{"formula": "Ta4FeCo", "sg": "I422", "case": "(100) surface, 12.1 Å film", "xc": "r²SCAN", "density of states within about 0.2 eV of the Fermi energy [states/eV per atom]": 1.039}
{"formula": "AgCd₂GaO₄ (100)", "sg": "I-42m", "case": "12.8 Å thick", "xc": "DFT-LDA", "remark": "doubtful: it includes the strain energy of another functional's geometry", "γ_surf [J m⁻²]": 1.3}
{"formula": "Pt₂Cu₅Ge", "sg": "Pbam", "case": "neutral point defect V_Ge, cell size N_atoms = 32", "xc": "r²SCAN", "density of states within about 0.4 eV of the Fermi energy [states/eV per atom]": 0.291}
{"formula": "thortveitite-type erbium disilicate", "xc": "CHGNet 0.3.0+D3(BJ) (machine-learned potential)", "mean atomic volume [Å3/atom]": 13, "experiment": "Er2Si2O7 (P21/c): volume = 12.69 Å³/atom (diffraction)"}